Simulation summary

crystal & space group & expt. & functional & remark & E_f [eV atom⁻¹] \\
\hline
CuCsS6 & P-1, No. 2 & - & vdW-DF3-opt2 & - & -0.38 \\
Ti4O7 & P-1, No. 2 & formation enthalpy -3404.5 kJ/mol (single crystal, 298.15 K, 3rd law equilibria) & MACE-MPA-0 (a learned potential that was trained on PBE), at its own relaxed structure and not DFT's & - & -2.91 \\
rock-salt EuTe & Fm-3m, No. 225 & formation enthalpy -389.9 kJ/mol (rock-salt, 298 K) & PBEsol & - & -1.70 \\
Hg3Se2Br2 & C2/m & - & r²SCAN, corrected for spin-orbit coupling & - & -0.46 \\
Cd6Yb & I23, No. 197 & - & r²SCAN+D4 & - & -0.23 \\
rock-salt SrTe & Fm-3m & - & BEEF-vdW & - & -1.80 \\
AuHf & P4/nmm, No. 129 & - & r²SCAN+D3 & - & -0.59 \\
MnGeP2 chalcopyrite & - & - & BEEF-vdW & - & -0.16 \\
rock-salt BaO & - & formation enthalpy -559 kJ/mol (298 K) & revTPSS & - & -2.57 \\
CoBaF4 & Cmc2_1, No. 36 & - & HSE06+D3 & - & -3.31 \\
Mn3Si & Fm-3m & formation enthalpy -137 kJ/mol, or -0.356 eV/atom (298 K) & AM05 & - & -0.41 \\
spinel Ni3S4 & - & formation enthalpy -301.2 kJ/mol (298 K) & r²SCANh & - & -0.52 \\
B20 MnSi & - & formation enthalpy -0.305 eV/atom (298 K) & PBEsol & - & -0.53 \\
CeN & Fm-3m, No. 225 & formation enthalpy -78.2 kcal/mol (298 K) & RPBE & - & -1.34 \\
ZnBa3Sb2O9 & P6_3/mmc, No. 194 & - & r²SCAN, corrected for spin-orbit coupling & - & -2.32 \\
Rb2Zn3Se4O12 & P2_1/c, No. 14 & - & r²SCAN+D4 & - & -1.35 \\
chalcopyrite SnCdAs2 & I-42d, No. 122 & formation enthalpy -60.7 kJ/mol & r²SCAN0 & - & -0.24 \\
α-GaCuO2 & - & - & revTPSS & - & -1.30 \\
B1 MgS & - & formation enthalpy -346 kJ/mol (rock salt) & BEEF-vdW, with its ensemble's spread & - & -1.48 \\
spinel In2CdO4 & - & - & PBEsol & - & -1.51 \\
monazite CePO4 & - & formation enthalpy -1964 kJ/mol, or -3.392 eV/atom (powder, 298 K, oxide melt solution calorimetry) & RPBE & - & -2.76 \\
KAg2SbS3 & P-1 & - & rVV10 & - & -0.48 \\
spinel Rh2CuS4 & - & - & r²SCANh & - & -0.63 \\
GdFeO3 & Pnma & formation enthalpy -1370 kJ/mol, or -2.83 eV/atom (compiled experimental thermochemistry) & vdW-DF3-opt2 & - & -2.60 \\
PtPr & Pnma, No. 62 & PtPr (Cmcm): formation enthalpy -206.9 kJ/mol, or -1.072 eV/atom (298 K, high temperature calorimetry) & BEEF-vdW, with its ensemble's spread & - & -1.13 \\
Sm2O3 & C2/m & formation enthalpy -1823 kJ/mol, or -3.779 eV/atom (monoclinic, 298 K) & revPBE & - & -3.23 \\
CaC2-type KO2 & - & formation enthalpy -285 kJ/mol (298 K, Kubaschewski thermochemical tables) & PBE & - & -0.87 \\
β-tungsten oxide (W10O29) & - & formation enthalpy -16200 kJ/mol for W20O58 (monoclinic) & LDA & - & -2.48 \\
AlB2-type TiB2 & P6/mmm & formation enthalpy -304.2 kJ/mol, or -1.051 eV/atom (298 K, nitrogen equilibrium measurements) & AM05 & - & -1.13 \\
TlHgCl3 & Pnma & - & revPBE+D3 & D3 may have made this false & -0.96 \\
CaZnOS & P63mc & - & r²SCAN+D3 & - & -2.12 \\
BiCu3S3 & P212121 & formation enthalpy -209.9 kJ/mol, or -0.3108 eV/atom (powder, 298 K, EMF with solid electrolyte) & PBE & - & -0.21 \\